DFT results

Crystal & Space group & System & Method & Remark & Result & experiment \\
\hline
Ge$_{5}$Si$_{9}$ & R3m & - & revTPSS & - & hole mass (harmonic mean over directions) 0.158 m_e & - \\
ordered Sn$_{0.1}$Si$_{0.9}$ & I-4m2 & - & DFT-PBE & - & electron effective mass 0.30 electron masses & - \\
ordered Hf$_{0.75}$Ti$_{0.25}$C & Cmmm & [010]–[100] shear strain: +3% & WC & - & density of states within about 0.2 eV of the Fermi level 0.148 states/eV per atom & - \\
W$_{2}$Mo$_{2}$Se$_{7}$Te & Pm & - & PBE+D3(BJ) & - & hole mass (harmonic mean over directions) 0.968 m_e & - \\
HfZr3O8 & Pmm2 & - & DFT-PBE & - & longest distance from O to its first shell of neighbours 2.078 Å & - \\
zinc-blende cadmium monosulfide & - & +1% (001) biaxial strain & PBE+D4 & - & calculated band gap 0.99 eV & unstrained CdS (zincblende, F-43m): band gap 2.4 eV (300 K, direct) \\
B2 CoFe & - & -1% (001) biaxial strain & DFT-PBEsol & - & magnetic moment 2.22 μB per atom & unstrained CoFe (Pm-3m): saturation moment per atom 2.4 μB (nearly complete atomic order) \\
ordered WS$_{1.25}$Se$_{0.75}$ & Pm & Pm ordered phase, 35% dissimilar pairs & MACE-MPA-0+D3(BJ) (machine-learned potential) & - & formation energy -0.80 eV per atom & - \\
CuPt-ordered In$_{0.5}$Ga$_{0.5}$P & R3m & -0.75% (0001) biaxial strain & HSE06@PBE & - & calculated band gap 1.30 eV & unstrained In0.5Ga0.5P (CuPt-ordered, R3m): band gap 1.8 eV (298 K, spontaneously ordered sample, approximate value) \\
wurtzite mercury(II) selenide & - & - & SCAN & - & volume 29.2 Å³ per atom & HgSe (F-43m): volume 27.98 Å³/atom (diffraction) \\
spinel MgV2O4 & Fd-3m & - & PBE+U & not the ground state & magnetic moment 0.57 μB per atom & - \\
Mg$_{2}$Co$_{3}$Cu$_{3}$C$_{2}$ & P-4m2 & - & MACE-MPA-0 (machine-learned potential) & - & bulk modulus 160 GPa & - \\